DFT results

| compound | symmetry | case | expt. | method | remark | result |
|---|---|---|---|---|---|---|
| Ag-Cu-Sn compound Ag3Cu3Sn2 | P-6m2, #187 | - | - | MACE-MPA-0 (machine-learned potential) | - | elastic constant C44 27.02 GPa; Poisson's ratio (Hill average) 0.368; longitudinal speed of sound in a polycrystal 3.430 km/s; transverse speed of sound in a polycrystal 1.565 km/s; elastic Debye temperature 204.0 K |
| zhangpeishanite (BaFCl) | - | - | density = 4.51 g/cm³ (tetragonal, 291 K), a = 4.416, c = 7.248 Å (diffraction) | PBEsol | - | density 4.663 g/cm³; mean distance to the nearest neighbour 2.815 Å; lattice constant a 4.359 Å; lattice constant c 7.189 Å; mean distance from the Ba site to its 4 nearest neighbours 2.635 Å |
| SbAuPdSn | P3m1 | - | - | LDA | - | energy of formation -0.35 eV per atom |
| L12 AgAu3 | Pm-3m, #221 | - | - | SCAN | doubtful: it includes the strain energy of another functional's geometry | energy of formation -0.07 eV per atom |
| Ag-Li compound AgLi | I41/amd, #141 | at the lattice parameters of AgAl | - | LDA | - | lowest optical phonon at the zone centre (negative if imaginary) 111.8 cm⁻¹ |
| tin nitride SnN3 | R-3m, #166 | - | - | PBEsol | - | calculated band gap 0.00 eV |
| MoTaCN | P4/mmm, #123 | - | - | PBEsol | without LO-TO splitting | top optical phonon 504 cm⁻¹ |
| NaCl-type lithium hydride | - | pressure: 20 GPa | LiH (Fm-3m) at ambient pressure: shear modulus = 36.5 GPa (polycrystal, 298 K, 7Li isotope, Voigt average of single-crystal constants, ultrasound), Young's modulus = 76 GPa (polycrystal, 298 K, 7Li isotope, ultrasound), C11 = 65.31 GPa (single crystal, 298 K, natural Li isotopes, adiabatic), C12 = 15.4 GPa (single crystal, 298 K, 7Li isotope, adiabatic), C44 = 42.4 GPa (single crystal, ultrasonic sound velocity), Poisson's ratio = 0.089 (polycrystal, 298 K, 7Li isotope, Voigt average of single-crystal constants, ultrasound) | PET-OMAD-S (machine-learned potential) | - | shear modulus (Hill average) 94.89 GPa; Young's modulus (Hill average) 239.0 GPa; elastic constant C11 318.9 GPa; elastic constant C12 88.70 GPa; elastic constant C44 83.38 GPa; Poisson's ratio (Hill average) 0.259 |
| L12 ScAl3 | Pm-3m | - | - | optB88-vdW | - | volume 17.3 Å³ per atom |
| barium monogermanide | Cmcm, #63 | - | volume = 32.45 Å³/atom (diffraction) | PBE | - | volume 34.0 Å³ per atom |
| rock-salt CaSe | Fm-3m | at 2 GPa | - | PBEsol | - | hole mass (harmonic mean over directions) 0.365 m_e; shear modulus (Hill average) 37.65 GPa; Young's modulus (Hill average) 93.52 GPa; elastic constant C11 139.5 GPa; elastic constant C12 20.85 GPa |
| scandium monoselenide | P63/mmc, #194 | - | - | r2SCAN | - | resistivity at 300 K 35.4 μΩ cm |
| Hf-Pd compound Hf2Pd | I4/mmm, #139 | at the lattice parameters of Hf2Cu | - | r2SCAN | - | calculated band gap 0.00 eV |
| cubic titanium dihydride | - | - | - | r2SCAN | - | density of states within about 0.2 eV of the Fermi level 0.552 states/eV per atom; mean Fermi velocity 1.980 10⁵ m/s; Drude plasma energy (mean over directions) 2.939 eV; resistivity times mean free path, ρλ (mean over directions) 10.89 10⁻¹⁶ Ω m² |
| LiCaF3 | Pm-3m | - | - | LDA | - | volume 9.7 Å³ per atom |
| YAlN2 | P4/nmm | - | - | SCAN | doubtful: it includes the strain energy of another functional's geometry | energy of formation -1.50 eV per atom |
| Al3NAs2 | I-4m2, #119 | - | - | PET-OMAD-S (machine-learned potential) | - | shear modulus (Hill average) 46.48 GPa; Young's modulus (Hill average) 119.2 GPa; elastic constant C11 169.0 GPa; elastic constant C12 49.11 GPa; elastic constant C13 71.77 GPa; elastic constant C33 109.0 GPa |
| L10 NiCu | P4/mmm, #123 | - | - | vdW-DF-cx | doubtful | density of states within about 0.2 eV of the Fermi level 1.133 states/eV per atom |
| YGaN2 | P-4m2 | - | - | PW91 | without LO-TO splitting | top optical phonon 578 cm⁻¹ |
| rock-salt NbC | Fm-3m | at 2 GPa | - | r2SCAN | - | density of states within about 0.2 eV of the Fermi level 0.343 states/eV per atom; mean Fermi velocity 8.640 10⁵ m/s |
| zinc(II) oxide | F-43m, #216 | uniaxial [110] strain of +2.4% | - | rigid-ion Morse (force field) | - | energy relative to the unstrained cell 1.925 meV/atom; uniaxial stress, positive in tension 2.128 GPa |
| ordered In0.5Ga0.5N | P3m1, #156 | (0001) in-plane biaxial strain of -1.2% | - | MACE-MPA-0 (machine-learned potential) | - | energy relative to the unstrained cell 2.940 meV/atom; mean in-plane stress, positive in tension -2.889 GPa |
| zinc-blende BeS | F-43m | - | - | PBEsol | - | volume 14.2 Å³ per atom |
| cubic gallium(III) arsenide | - | pressure: 1.5 GPa | GaAs (F-43m) at ambient pressure: volume = 22.59 Å³/atom (diffraction) | PBEsol | - | volume 22.2 Å³ per atom |